First-principles data

Q: What does PBEsol give for Al₃As₂Sb (C222₁)?
A: The volume is 24.9 Å³ per atom.

Q: What does PET-OMat-S (machine-learned potential) give for Mo₂WHfN₄ (P2/m)?
A: The volume is 10.5 Å³ per atom.

Q: What does PET-OMat-S (machine-learned potential) give for ordered CdS₀.₆Se₀.₄ (Cm)?
A: The volume is 27.6 Å³ per atom.

Q: What does SevenNet-l3i5 (machine-learned potential) give for HfZr2TiO8 (P-42m) (+1.5% uniaxial strain along [001])?
A: The volume is 11.2 Å³ per atom.

Task: estimate the r²SCAN result for Zr₂Ta₃C₅ (I4/mmm).
Answer: volume 11.9 Å³ per atom

Q: What does SevenNet-0 (machine-learned potential) give for indium antimonide (InSb)?
A: The volume is 36.5 Å³ per atom.
As measured, it has a volume of 34.12 Å³/atom (diffraction).

Task: estimate the vdW-DF-C09 result for AuLi₂KO₂ (P1) (remark: doubtful: it relaxed to a cell whose proportions differ from the given one's by over 8%).
Answer: volume 14.8 Å³ per atom

Task: estimate the PET-OMat-S (machine-learned potential) result for NiCo₃GeSi₃ (R3) (-1% biaxial strain parallel to (0001)).
Answer: volume 11.2 Å³ per atom